At the PET-MAD-S 1.6 (machine-learned potential) level, Ba2TiSi2O8 in P4bm shows a volume of 14.7 Å³ per atom. Experiment gives it a volume of 14.54 Å³/atom (diffraction). At the r2SCAN level, SrH₂GeO₄ in I4̄2d, tetragonal shows a volume of 11.3 Å³ per atom. According to PBE+D3(BJ), InB₇N₈ in P6̄m2, hexagonal has a volume of 10.8 Å³ per atom. At the PBE+rVV10L level, Cr₃GaB₄ in Pmmm, orthorhombic (+2.4% (001) biaxial strain) shows a volume of 9.0 Å³ per atom. According to PET-OMat-S (machine-learned potential), LaVO₃ in Pm3̄m, cubic (external pressure of 2 GPa) has a volume of 12.3 Å³ per atom. Experiment gives LaVO3 (Pm-3m) at ambient pressure a volume of 11.96 Å³/atom (diffraction). According to PBE, ScAl₃O₆ in Cm, monoclinic (+0.5% (100) biaxial strain) has a volume of 10.0 Å³ per atom. At the LDA level, wurtzite ZnO shows a volume of 11.4 Å³ per atom. Experiment gives it a volume of 11.80 Å³/atom (diffraction). At the PBE level, Ti₂NiSi₆ in Immm, orthorhombic shows a volume of 15.4 Å³ per atom. At the PBEsol level, HfZr₂SiO₈ in Pmm2, orthorhombic shows a volume of 10.5 Å³ per atom. At the PBE+D3(BJ) level, NbSnS₂Se₂ in P6̄m2, hexagonal (external pressure of 6 GPa) shows a volume of 19.4 Å³ per atom. According to SevenNet-0 (machine-learned potential), α-V₂O₅ (+3% (100) biaxial strain) (remark: doubtful: it relaxed to a cell whose proportions differ from the given one's by over 8%) has a volume of 15.1 Å³ per atom. In the lab, unstrained V2O5 (Pmmn) shows a volume of 12.91 Å³/atom (diffraction). According to GFN1-xTB (tight binding), HfGeSi4N8 in I-4 (-3% biaxial strain in the (001) plane) has a volume of 11.1 Å³ per atom. At the LDA level, PtPd₂NiSi₄ in Pm, monoclinic shows a volume of 13.8 Å³ per atom. According to PET-OMAD-S (machine-learned potential), hexagonal ZnS (+1.6% [112̄0] uniaxial strain) has a volume of 19.4 Å³ per atom. Experiment gives unstrained ZnS (P63mc) a volume of 19.81 Å³/atom (diffraction). According to PBEsol+D3(BJ), InGa₃Se₃S in P3m1, trigonal has a volume of 23.4 Å³ per atom. At the PET-OMAD-S+D3(BJ) (machine-learned potential) level, trigonal Te (+1.6% [112̄0] uniaxial strain) (remark: doubtful) shows a volume of 29.6 Å³ per atom. Measurements on unstrained Te (P3121) find a volume of 33.99 Å³/atom (diffraction). At the PBE level, GeSi₄C₄Sn in P3m1, trigonal shows a volume of 13.4 Å³ per atom. According to PBEsol, NaGaZr₂O₆ in P4/mmm, tetragonal has a volume of 13.6 Å³ per atom. At the PET-OMAD-S+D3(BJ) (machine-learned potential) level, beta-InSe (-1.5% (0001) biaxial strain) shows a volume of 26.9 Å³ per atom. According to r2SCAN, Ba2ZrTiO6 in Pmm2 has a volume of 14.0 Å³ per atom. At the PBE level, B19 TiAu martensite shows a volume of 17.1 Å³ per atom. As measured, TiAu (Pm-3m) has a volume of 17.23 Å³/atom (diffraction). At the PET-OMat-S (machine-learned potential) level, Co7Cu3 in Amm2 shows a volume of 11.1 Å³ per atom. At the PET-OMAD-S (machine-learned potential) level, PbTiN2 in P4/nmm (-1.2% biaxial strain in the (100) plane) shows a volume of 13.8 Å³ per atom. According to PBE, BaPbNiO3 in Imm2 (at 2.5 GPa) has a volume of 15.9 Å³ per atom. According to PET-OMat-S (machine-learned potential), RuFeTe₂Se₂ in P2/m, monoclinic has a volume of 20.1 Å³ per atom. At the MACE-MPA-0 (machine-learned potential) level, DyZnPO in R3̄m, rhombohedral shows a volume of 16.8 Å³ per atom. At the MACE-MPA-0 (machine-learned potential) level, Zn₃Bi₂ in Pn3̄m, cubic (external pressure of 3 GPa) shows a volume of 26.5 Å³ per atom. According to PET-OMat-S (machine-learned potential), WTiV₂O₈ in P2/m, monoclinic (external pressure of 8 GPa) (remark: doubtful: it relaxed to a cell whose proportions differ from the given one's by over 8%) has a volume of 10.6 Å³ per atom. At the PBE+D3(BJ) level, TaMoS4 in Cm (-0.75% biaxial strain in the (100) plane) shows a volume of 17.6 Å³ per atom. According to PBE+U, Pb₂STe in P4/mmm, tetragonal has a volume of 31.5 Å³ per atom. According to PBEsol+D3(BJ), cubic GaN has a volume of 11.2 Å³ per atom. In the lab, GaN (P63mc) shows a volume of 11.52 Å³/atom (diffraction). At the MACE-MPA-0 (machine-learned potential) level, Fe₃PdPtNi in P3m1, trigonal shows a volume of 13.3 Å³ per atom.